First-principles data

Formula  Symmetry  System  lab value  Method  Volume [Å³ per atom]
RbKZn2P2  No. 164  -  -  revTPSS  25
magnesium aluminate spinel  -  +2% [110] uniaxial strain  unstrained MgAl2O4 (Fd-3m): volume 9.87 Å³/atom (diffraction)  PBEsol  10
Mg2La  No. 227  -  volume 28.14 Å³/atom (diffraction)  PBEsol  27
thallium niobate  No. 160  -  -  MACE-MPA-0 (machine-learned potential)  14
Ba2AuO2I  R-3m  -  -  PET-OMAD-S (machine-learned potential)  28
Ni6AlSi  P4/mmm  -  -  PET-OMat-S (machine-learned potential)  11
TaPb2CGe2  No. 119  -  -  SevenNet-0 (machine-learned potential)  24
Ti6WO12  R-3  -  -  HSEsol  10